FeZrCl6 (C2/c) by r2SCAN+U (remark: the magnetic order is undecided) => largest site-resolved magnetic moment 3.62 Bohr magnetons, volume magnetization μ_0M 0.22 T, FM stabilisation energy against the most favourable competing order 0.0 meV per magnetic atom
Cs2NiSb2 (Ibam) by r²SCAN (remark: the magnetic order is undecided) => largest site-resolved magnetic moment 0.03 Bohr magnetons, volume magnetization μ_0M 0.01 T, abs((N_↑ − N_↓)/(N_↑ + N_↓)) at E_F 26 %
Ge6 Mg1 Mn6 (P6/mmm) by GGA-PBE => largest site-resolved magnetic moment 2.07 Bohr magnetons, volume magnetization μ_0M 0.76 T, abs((N_↑ − N_↓)/(N_↑ + N_↓)) at E_F 35 %, FM stabilisation energy against the most favourable competing order 3 meV per magnetic atom [experimental value: ordered moment = 2.02 μB (for Mn, 1.4 K, neutron powder diffraction), saturation moment per atom = 0.9385 μB (polycrystal, in a saturating field, 5 K, magnetisation at 9 T)]
Co1 Mn1 Se2 (Pmc2_1) by r2SCAN+rVV10 => largest site-resolved magnetic moment 4.19 Bohr magnetons, volume magnetization μ_0M 0.26 T, FM stabilisation energy against the most favourable competing order -184.7 meV per magnetic atom
Ca1 O5 V2 (C2/c) by r²SCAN => largest site-resolved magnetic moment 1.30 Bohr magnetons, volume magnetization μ_0M 0.24 T, abs((N_↑ − N_↓)/(N_↑ + N_↓)) at E_F 100 %, FM stabilisation energy against the most favourable competing order 15 meV per magnetic atom
Cl9 Cs3 W2 (P-3m1) by r2SCAN+U+rVV10 => largest site-resolved magnetic moment 1.83 Bohr magnetons, volume magnetization μ_0M 0.00 T, FM stabilisation energy against the most favourable competing order -45 meV per magnetic atom
RbIr2O6 (Fd-3m) by GGA-PBE => largest site-resolved magnetic moment 0.17 Bohr magnetons, volume magnetization μ_0M 0.09 T, abs((N_↑ − N_↓)/(N_↑ + N_↓)) at E_F 20 %, FM stabilisation energy against the most favourable competing order 7.7 meV per magnetic atom
Ba2 Cu4 La3 O11 (I4mm) by r²SCAN => largest site-resolved magnetic moment 0.50 Bohr magnetons, volume magnetization μ_0M 0.01 T, abs((N_↑ − N_↓)/(N_↑ + N_↓)) at E_F 15 %, FM stabilisation energy against the most favourable competing order -18 meV per magnetic atom
beta-lithium iron phosphate by r2SCAN+U => largest site-resolved magnetic moment 3.46 Bohr magnetons, volume magnetization μ_0M 0.00 T, FM stabilisation energy against the most favourable competing order -5 meV per magnetic atom [experimental value: LiFePO4 (olivine, Pnma): ordered moment = 3.93 μB (single crystal, for Fe, 10 K, single-crystal neutron diffraction); LiFePO4 (orthorhombic olivine, Pnma): saturation moment per atom = 0.6286 μB (single crystal, in a saturating field, 5 K, pulsed-field magnetization)]
Eu2 I1 O2 (I4/mmm) by GGA-PBE => largest site-resolved magnetic moment 6.28 Bohr magnetons, volume magnetization μ_0M 1.30 T, abs((N_↑ − N_↓)/(N_↑ + N_↓)) at E_F 100 %, FM stabilisation energy against the most favourable competing order 1 meV per magnetic atom
Mn1 Nb3 S6 (P6_322) by r²SCAN => largest site-resolved magnetic moment 4.13 Bohr magnetons, volume magnetization μ_0M 0.27 T, abs((N_↑ − N_↓)/(N_↑ + N_↓)) at E_F 54 %, FM stabilisation energy against the most favourable competing order 14 meV per magnetic atom
Fe3 Hf1 Ir8 (P-62m) by r²SCAN => largest site-resolved magnetic moment 3.09 Bohr magnetons, volume magnetization μ_0M 0.00 T, abs((N_↑ − N_↓)/(N_↑ + N_↓)) at E_F 0.0 %, FM stabilisation energy against the most favourable competing order -12 meV per magnetic atom
Co1 O6 Pa2 (I4_1/acd) by r2SCAN+U => largest site-resolved magnetic moment 2.57 Bohr magnetons, volume magnetization μ_0M 0.00 T, FM stabilisation energy against the most favourable competing order -1 meV per magnetic atom
Eu1 O3 Se1 (R3m) by r²SCAN => largest site-resolved magnetic moment 6.80 Bohr magnetons, volume magnetization μ_0M 1.04 T, FM stabilisation energy against the most favourable competing order 2 meV per magnetic atom
lanthanum cobaltite (LaCoO3) (Pnma) by r²SCAN => largest site-resolved magnetic moment 2.80 Bohr magnetons, volume magnetization μ_0M 0.41 T, FM stabilisation energy against the most favourable competing order 21 meV per magnetic atom [experimental value: LaCoO3 (phase not stated): saturation moment per atom = 0.14 μB (film, 10 K, epitaxially strained on LSAT(111))]
Ag2 Ir1 K2 O4 (C2/m) by r²SCAN => largest site-resolved magnetic moment 1.12 Bohr magnetons, volume magnetization μ_0M 0.00 T, FM stabilisation energy against the most favourable competing order -48 meV per magnetic atom